Simulation summary

Within r2SCAN meta-GGA, BaReOs3Si4 (Cm) is found to have a calculated VBM–CBM gap of 0.00 eV. cubic Hf3N4 was studied in r2SCAN meta-GGA, where its calculated VBM–CBM gap equals 1.35 eV. In experiments on it, the band gap is 1.8 eV (at an unstated temperature, by x-ray absorption and emission).